Computed values

mBEEF predicts that a (100)-oriented surface of tetragonal TiIrCoGe (I$\bar{4}$m2) (film thickness 3.8 Å) (remark: doubtful: it includes the strain energy of another functional's geometry) has an E$_{surf}$ of 2.04 J/m2. DFT-r2SCAN gives vanadium substituting for Ge in tetragonal Ag$_{2}$ZnGeTe$_{4}$ (I$\bar{4}$) (on 1 of 4 sublattice sites) a M$_{tot}$ per cell of 1 Bohr magnetons and a largest local spin magnetic moment μ$_{spin}$ of 1.718 Bohr magnetons. DFT (LDA) gives rhombohedral AlSiTe (R$\bar{3}$m) a calculated minimum vertical band gap of 1.138 eV. DFT-r2SCAN predicts that a (001)-oriented surface of cubic SnO$_{2}$ (Fd$\bar{3}$m) (film thickness 6.7 Å) has an E$_{surf}$ of 1.04 J/m2. DFT-HSE06 gives the (11-20) surface of KOsF6 (R-3) (3.8 Å film) a total magnetic moment per atom of 0.38 μB/atom. DFT-r2SCAN gives orthorhombic SrGa$_{2}$S$_{4}$ (Cccm) a cell length a of 6.023 Å, a length of lattice vector b of 10.51 Å and a c of 10.56 Å. optB88-vdW predicts that delafossite CuAlO$_{2}$ (R$\bar{3}$m) has a calculated max. energy gap near E$_{F}$ of 2.070 eV and a calculated ε(lowest unoccupied) − ε(highest occupied) of 2.070 eV. DFT-r2SCAN predicts that Cr substituting for Fe in rhombohedral MgFeC$_{2}$O$_{6}$ (R$\bar{3}$) (on 1 of 4 sublattice sites) has a cell length a of 4.663 Å, a c of 15.12 Å, a mean dopant-site bond length (CN = 6) of 2.154 Å and a relative change in mean atomic volume of 0.482 %. Experiment gives ZnTe (P63mc) a band gap of 2.3 eV (nanostructure, micro-photoluminescence of single nanowires at room temperature). TASK gives hexagonal ZnTe (P6$_{3}$mc) a calculated max. energy gap near E$_{F}$ of 2.640 eV and a calculated ε(lowest unoccupied) − ε(highest occupied) of 2.640 eV. DFT-HSE06 gives cubic ZrCuGa (F$\bar{4}$3m) a density of states N(E) averaged over approximately E$_{F}$ ± 0.4 eV of 0.154 states/eV per atom. r²SCAN+SOC predicts that neutral Nb on the Ti site in tetragonal TiNb$_{2}$ (I4/mmm) (27-atom supercell, Nb-rich conditions) (remark: doubtful: it includes the strain energy of another functional's geometry) has a defect formation enthalpy ΔH$_{f}$ of -0.04 eV. DFT-HSE06 gives a (010)-oriented surface of orthorhombic Cs$_{2}$AgCuO$_{4}$ (Amm2) (film thickness 10.4 Å) an E$_{surf}$ of 0.15 J/m2. As measured, V2O3 (R-3c) has an ordered moment of 1.2 μB (for V). DFT-PBEsol predicts that karelianite (V$_{2}$O$_{3}$) has a density of states N(E) averaged over approximately E$_{F}$ ± 0.4 eV of 0.518 states/eV per atom, a spin polarisation in the vicinity of the Fermi level of 23.02 % and a largest local spin magnetic moment μ$_{spin}$ of 1.013 Bohr magnetons. DFT-r2SCAN gives a (100)-oriented surface of tetragonal CuSn$_{4}$ (P4/nbm) (film thickness 9.4 Å) an E$_{vac}$ − E$_{F}$ of 4.40 eV. TPSSh gives orthorhombic AgSe$_{3}$I (Pmna) a calculated max. energy gap near E$_{F}$ of 2.326 eV and a calculated ε(lowest unoccupied) − ε(highest occupied) of 2.326 eV. DFT-r2SCAN predicts that Mo substituting for Ta in wolframite InTaO$_{4}$ (P2/c) (on 1 of 4 sublattice sites) has a ΔE$_{sub}$ of 4.15 eV. Experimentally, Fe (Fm-3m) has a volume of 11.58 Å³/atom (diffraction). MEAM (force field) predicts that cubic Fe (Fm$\bar{3}$m) has a cell volume per atom of 11.8 Å³ per atom. DFT-HSE06 gives a (010)-oriented surface of orthorhombic ordered AlAs$_{0.5}$Sb$_{0.5}$ (Pmc2$_{1}$) (film thickness 21.7 Å) a calculated E$_{gap}$ of 1.31 eV. DFT-r2SCAN gives a (0001)-oriented surface of rhombohedral Cr$_{3}$Fe (R$\bar{3}$m) (film thickness 6.4 Å) (remark: doubtful) an E$_{vac}$ − E$_{F}$ of 3.61 eV. DFT (LDA) predicts that neutral O in an interstitial position in triclinic Ba$_{2}$HgPSb (P$\bar{1}$) (30-atom supercell, elemental reference states) (remark: doubtful: it includes the strain energy of another functional's geometry) has a defect formation enthalpy ΔH$_{f}$ of -3.29 eV. DFT-r2SCAN gives a (100)-oriented surface of tetragonal Sr$_{2}$Cu$_{2}$ZnO$_{2}$Se$_{2}$ (I4/mmm) (film thickness 4.0 Å) a VBM depth below vacuum of 3.04 eV. vdW-DF2 predicts that monoclinic Cu$_{2}$HgSiTe$_{3}$S (Cm) has a cell volume per atom of 29.3 Å³ per atom. DFT-PBEsol gives Sn substituting for Sb in orthorhombic In$_{4}$N$_{2}$PSb (Amm2) (on 1 of 4 sublattice sites) a density of states N(E) averaged over approximately E$_{F}$ ± 0.4 eV of 0.184 states/eV per atom. DFT-r2SCAN gives a neutral vacant Mg site in tetragonal MgSc$_{2}$Sn$_{2}$ (P4/mbm) (30-atom supercell, elemental reference states) a defect formation enthalpy ΔH$_{f}$ of 1.35 eV.